Computed values

* Li2Sn2O5 (No. 37): HSE06@PBE calculated band gap 3.55 eV
* Ga2PAs (No. 35), uniaxial [100] strain of -3%: HSE06@PBE calculated band gap 1.71 eV; vs experimental value: unstrained Ga2PAs (alloy, F-43m): band gap = 2.0 eV (300 K)
* HfZr3Se8 (No. 164), under biaxial strain of -0.8% in the (0001) plane: PBE+D3(BJ) (remark: doubtful: the gap is so narrow that the bands may be crossed or inverted) calculated band gap 0.02 eV
* TaW2N3 (No. 187), under biaxial strain of -2% in the (0001) plane: LDA calculated band gap 0.00 eV
* wurtzite InP (No. 186), under an applied pressure of 3 GPa: r2SCAN calculated band gap 1.33 eV; vs experimental value: InP (P63mc): band gap = 1.42 eV (nanostructure, 300 K, photoluminescence)
* KLaTi2O6 (No. 123), under biaxial strain of -1.2% in the (001) plane: HSE06 calculated band gap 3.41 eV
* BaHf2O5 (No. 12), uniaxial [010] strain of +0.75%: HSE06@PBE calculated band gap 5.20 eV
* BiSbTe3, sheet: rSCAN calculated band gap 0.96 eV
* InGa2P3 (No. 119): PBE0@PBE calculated band gap 2.63 eV
* Mg3ZnS2Se2 (I4/mmm), +2.25% uniaxial strain along [100], other dimensions held: HSE06@PBE calculated band gap 1.03 eV
* GeSi3O8 (C2/m), +1% biaxial strain in the (001) plane: PBE0 calculated band gap 6.53 eV
* Cd5HgS6 (No. 156): HSE06@PBE calculated band gap 1.55 eV